orthorhombic Al1 Ca1 Si1 (Cmcm, No. 63) by optB86b-vdW → computed band gap 0.00 eV [observed: Al1 Ca1 Si1 (P-6m2): band gap 0 eV (a metal, no gap)]
Ruddlesden–Popper Sr4Ti3O10, +1% biaxial strain parallel to (001), zero out-of-plane strain by LC-ωPBE+SOC → computed smallest direct gap 8.805 eV